DFT results

[vdW-DF-cx] ordered MnSe0.25Te0.75 in P4mm, tetragonal (remark: not the ground state): formation energy = 0.03 eV/atom
[r2SCAN+rVV10] ordered W0.5Mo0.5Te0.5Se1.5 in P1, triclinic (remark: doubtful): mean electron effective mass = 0.58 m_e
[HSE03] O3Sn2Zn, ultrathin sheet: electron affinity = 2.64 eV
[rev-vdW-DF2] ordered GaTe0.5Se0.5 in P3m1, trigonal: bulk modulus = 27 GPa
[PET-MAD-S 1.6 (machine-learned potential)] BaPtSb in P-6m2, hexagonal (remark: without LO-TO splitting): highest zone-center phonon frequency = 176 cm-1
[rigid-ion Morse (force field)] Mg5O6Zn in P2/m, monoclinic, -3.6% strain applied along the [001] axis: volume = 9.3 Å³/atom
[PBE] AgF6FeK2 in Fm-3m, cubic (remark: not the ground state): formation energy = -2.24 eV/atom
[MACE-MPA-0+D3(BJ) (machine-learned potential)] BaO6Sc2Ti in Imm2, orthorhombic: volume = 12.9 Å³/atom
[PBEsol] LaTeCl in P4/nmm, -3.6% uniaxial strain along [110], other dimensions held (remark: doubtful: the gap is so narrow that the bands may be inverted): mean electron effective mass = 0.38 m_e
[PBE] Sn2GeSe3 in P-3m1, -2.25% biaxial strain in the (0001) plane: strain normal to the (0001) plane = 2.098 %
[r2SCAN+rVV10] Ba2SbNbO6 in P4/mmm (remark: doubtful): density of states within about 0.2 eV of the Fermi level = 0.154 states/eV per atom
[PBEsol] Sc3InN4 in C2/c: volume = 11.5 Å³/atom
[r2SCAN] As2MgRu in R3m, rhombohedral: density of states within about 0.2 eV of the Fermi level = 0.877 states/eV per atom, mean Fermi velocity = 3.368 10⁵ m/s
[PBE] hexagonal titanium diboride, under 12 GPa: density of states within about 0.2 eV of the Fermi level = 0.125 states/eV per atom
[PET-MAD-S 1.6 (machine-learned potential)] spinel cadmium indate in Fd-3m, cubic, +1.5% (001) biaxial strain: volume = 14.0 Å³/atom; vs observed: unstrained CdIn2O4 (Fd-3m): volume = 13.75 Å³/atom (diffraction)
[PBE0@PBE] antimony trisulfide (Sb2S3), ultrathin sheet, biaxially strained in plane by +1.5%: calculated band gap = 2.34 eV
[MACE-MPA-0 (machine-learned potential)] scandium niobate (ScNbO4) in P21, monoclinic: formation energy = -3.14 eV/atom
[PBE] ordered W0.5Mo0.5O3, ultrathin sheet, biaxially strained in plane by -1.2% (remark: doubtful): shortest distance from W to its first shell of neighbours = 1.691 Å
[r2SCAN] KInP2S7 in C2, -1.5% biaxial strain in the (010) plane: lattice constant a = 8.660 Å, lattice constant b = 10.16 Å, lattice constant c = 6.333 Å, density = 2.657 g/cm³, mean distance to the nearest neighbour = 2.198 Å, shortest distance from P to its first shell of neighbours = 2.001 Å; vs observed: KInP2S7 (C2): a = 8.751, b = 9.969, c = 6.315 Å (X-ray diffraction on a twinned crystal, on the paper's own axes); unstrained KInP2S7 (phase not stated): density = 2.686 g/cm³ (single crystal, calculated from X-ray cell)
[PBE] W3NbO8 in P2/m: formation energy = -2.00 eV/atom
[PBE+D3(BJ)] ordered InSe0.75S0.25 in P3m1, trigonal: lowest optical phonon at the zone centre (negative if imaginary) = 15.90 cm⁻¹
[PBE+D3(BJ)] AgOSbTe in P3m1, trigonal, under 6 GPa (remark: doubtful): density of states within about 0.4 eV of the Fermi level = 0.409 states/eV per atom
[LDA] AlCdScTe4 in I-4, tetragonal: calculated band gap = 1.09 eV
[PET-OMat-S (machine-learned potential)] CN3Nb2Ta2 in P3m1, trigonal: shear modulus (Hill average) = 162.6 GPa, Young's modulus (Hill average) = 417.3 GPa, elastic constant C11 = 548.9 GPa, elastic constant C12 = 218.4 GPa, elastic constant C13 = 196.6 GPa, elastic constant C33 = 568.3 GPa